{"compound": "w-BN", "space_group": "P63mc", "system": "pressurized to 7.5 GPa", "experimental value": "BN (hexagonal (layered), P63/mmc): smallest direct gap 6.42 eV (film, 300 K, photocurrent excitation spectroscopy)", "method": "WC", "computed lowest direct bandgap [eV]": 8.492}